Experimentally, Ag2BiO3 (Pc) has a volume of 14.99 Å³/atom (diffraction).
Q: What does SevenNet-0 (machine-learned potential) give for monoclinic Ag$_{2}$BiO$_{3}$ (#7)?
A: The mean atomic volume is 15.9 Å^3/atom.

Task: estimate the DFT-r2SCAN result for orthorhombic Fe$_{6}$Pt$_{5}$Ni (#71).
Answer: mean atomic volume 13.5 Å^3/atom

Task: estimate the DFT-PBEsol result for Sn3Ge2Si (Cm).
Answer: mean atomic volume 27.8 Å^3/atom

Task: estimate the DFT-HSE06 result for trigonal Hf$_{5}$NbC$_{3}$ (#157).
Answer: mean atomic volume 16.1 Å^3/atom

Task: estimate the DFT (LDA) result for B2 cobalt aluminide (#221).
Answer: mean atomic volume 11.0 Å^3/atom

Task: estimate the DFT-PBEsol result for triclinic Ti$_{8}$Fe$_{3}$CoIn$_{4}$ (#1).
Answer: mean atomic volume 16.2 Å^3/atom

Task: estimate the DFT-r2SCAN result for monoclinic Ga$_{4}$P$_{3}$Sb (#8).
Answer: mean atomic volume 22.2 Å^3/atom

Task: estimate the DFT-r2SCAN result for tetragonal In$_{3}$P$_{2}$As (#119).
Answer: mean atomic volume 26.6 Å^3/atom

Q: What does DFT-r2SCAN give for tetragonal PtNi$_{3}$Al$_{4}$ (#139)?
A: The mean atomic volume is 12.5 Å^3/atom.

Task: estimate the DFT-PBEsol result for tetragonal Rh$_{3}$In (#139).
Answer: mean atomic volume 14.8 Å^3/atom

Q: What does DFT-r2SCAN give for monoclinic CuHg$_{2}$GaTeS$_{3}$ (#8)?
A: The mean atomic volume is 24.2 Å^3/atom.

Q: What does DFT-PBEsol give for LiZrRhSn (F-43m)?
A: The mean atomic volume is 16.4 Å^3/atom.

Task: estimate the DFT-r2SCAN result for tetragonal Al$_{2}$CS (#122).
Answer: mean atomic volume 15.2 Å^3/atom

Task: estimate the MACE-MPA-0 (machine-learned potential) result for Bi4SiGeO10 (Cm).
Answer: mean atomic volume 14.9 Å^3/atom

Task: estimate the DFT-PBEsol result for orthorhombic BaO$_{6}$Cl$_{2}$ (#43).
Answer: mean atomic volume 16.8 Å^3/atom

Task: estimate the PET-OMAD-S (machine-learned potential) result for tetragonal Ca$_{3}$PBr$_{2}$Cl (#123).
Answer: mean atomic volume 27.1 Å^3/atom

Q: What does DFT-r2SCAN give for PdAu3Sn6 (P3m1)?
A: The mean atomic volume is 23.6 Å^3/atom.

Task: estimate the DFT-PBEsol result for monoclinic GaAl$_{3}$AsPSb$_{2}$ (#8).
Answer: mean atomic volume 25.1 Å^3/atom

Q: What does r2SCAN+D3(BJ) give for monoclinic Hf$_{2}$ZrSn$_{2}$S$_{10}$ (#8)?
A: The mean atomic volume is 22.9 Å^3/atom.

Q: What does DFT-PBEsol give for monoclinic BaN$_{3}$Br (#11)?
A: The mean atomic volume is 19.9 Å^3/atom.

Q: What does DFT-HSE06 give for orthorhombic Na$_{2}$AgCl$_{3}$ (#71)?
A: The mean atomic volume is 22.3 Å^3/atom.

Task: estimate the DFT-HSE06 result for Sr3Nb2O8 (R-3m).
Answer: mean atomic volume 15.8 Å^3/atom

Q: What does r2SCAN+SOC give for orthorhombic NbWB (#63)?
A: The mean atomic volume is 12.9 Å^3/atom.

Q: What does DFT (LDA) give for orthorhombic Al$_{2}$SbAs (#65)?
A: The mean atomic volume is 26.8 Å^3/atom.

Experimentally, K2O (Fm-3m) has a volume of 22.22 Å³/atom (diffraction).
Q: What does DFT-PBEsol give for trigonal K$_{2}$O (potassium oxide) (#164) (remark: doubtful)?
A: The mean atomic volume is 29.9 Å^3/atom.

Q: What does DFT-r2SCAN give for tetragonal Cs$_{2}$CdGeO$_{4}$ (#82)?
A: The mean atomic volume is 19.7 Å^3/atom.

Task: estimate the DFT-PBEsol result for orthorhombic Sr$_{4}$BiSbO (#63).
Answer: mean atomic volume 30.3 Å^3/atom

Q: What does BEEF-vdW give for orthorhombic Cu$_{2}$ZnSiSe$_{2}$Te$_{2}$ (#42)?
A: The mean atomic volume is 25.2 Å^3/atom.

Task: estimate the DFT-r2SCAN result for Ca2ZnNAs (P21/m).
Answer: mean atomic volume 19.7 Å^3/atom

Q: What does DFT-r2SCAN give for monoclinic RbAgInCl$_{6}$ (#5)?
A: The mean atomic volume is 31.3 Å^3/atom.

Q: What does DFT-PBEsol give for orthorhombic CoPd$_{7}$Pt (#44)?
A: The mean atomic volume is 14.2 Å^3/atom.

Q: What does DFT-PBEsol give for CoNiCu4 (Cm)?
A: The mean atomic volume is 11.0 Å^3/atom.